Calculated properties

- tetragonal BeZnGe2As4 in I-42m, No. 121: DFT-r2SCAN bulk modulus 74 GPa
- ZnBe2Se3 in Cc: DFT-r2SCAN bulk modulus 74 GPa
- tetragonal ZrNbGe (zirconium niobium germanide) in I4/mmm, No. 139: DFT-r2SCAN bulk modulus 152 GPa
- Nb4AlC3 MAX phase: DFT-r2SCAN bulk modulus 226 GPa
- Sc5HfN5 in C2/m: DFT-r2SCAN bulk modulus 193 GPa
- tetragonal ZnBe3Te4 (zinc beryllium telluride) in I-42m, No. 121: DFT-r2SCAN bulk modulus 57 GPa
- HfZn5 in Cmmm: DFT-r2SCAN bulk modulus 106 GPa
- CrB-type YSi in Cmcm: DFT-r2SCAN bulk modulus 93 GPa
- Fe8Co2Ga in C2/m: DFT-r2SCAN bulk modulus 175 GPa
- trigonal Zr6N (zirconium nitride) in P-31m, No. 162: DFT-r2SCAN bulk modulus 111 GPa
- orthorhombic intermetallic SrAuGa in Imm2, No. 44: DFT-r2SCAN bulk modulus 53 GPa
- pyrochlore Y2Hf2O7 in Fd-3m: DFT-r2SCAN bulk modulus 182 GPa
- CaNi4O8 in R-3m: r2SCAN+U bulk modulus 107 GPa
- In5P3S3 in Cm: r2SCAN+rVV10 bulk modulus 44 GPa
- YMnSi in Pnma: DFT-r2SCAN bulk modulus 84 GPa
- monoclinic Mg2ZnS3 (magnesium zinc sulfide) in Cc, No. 9: r2SCAN+rVV10 bulk modulus 67 GPa
- tetragonal intermetallic Ti3Ni2Zn3 in P4/mmm, No. 123: DFT-r2SCAN bulk modulus 127 GPa
- monoclinic W2N3 (tungsten nitride) in Cm, No. 8: DFT-r2SCAN bulk modulus 287 GPa
- triclinic Mg4TiN4 (magnesium titanium nitride) in P-1, No. 2: DFT-r2SCAN bulk modulus 132 GPa
- Mg3MoO6 in R-3: DFT-r2SCAN bulk modulus 146 GPa
- triclinic intermetallic FeCo4Ni7 in P-1, No. 2: DFT-r2SCAN bulk modulus 215 GPa
- rhombohedral LiSnS2 (lithium tin sulfide) in R-3m, No. 166: DFT-r2SCAN bulk modulus 51 GPa
- orthorhombic MgCrO4 (magnesium chromium oxide) in Cmcm, No. 63: r2SCAN+rVV10 bulk modulus 75 GPa
- CrBO3 in R-3c: DFT-r2SCAN bulk modulus 215 GPa
- alpha-RbN3: r2SCAN+rVV10 bulk modulus 24 GPa; vs observed: bulk modulus = 18.4 GPa (295 K, in-situ high-pressure X-ray diffraction)
- CuSn2Sb3 in Cc: DFT-r2SCAN bulk modulus 49 GPa
- tetragonal intermetallic TaCo4Ga3 in I4/mmm, No. 139: DFT-r2SCAN bulk modulus 199 GPa
- tetragonal intermetallic TaRu in P4/mmm, No. 123: DFT-r2SCAN bulk modulus 270 GPa
- tetragonal SmCrO4 (samarium chromium oxide) in I41/amd, No. 141: DFT-r2SCAN bulk modulus 131 GPa
- MgNi2SbO6 in R3: r2SCAN+rVV10 bulk modulus 186 GPa
- LuNiSn in Pnma: DFT-r2SCAN bulk modulus 105 GPa
- tetragonal Mg2Ir5BeB2 (magnesium iridium beryllium boride) in P4/mbm, No. 127: DFT-r2SCAN bulk modulus 239 GPa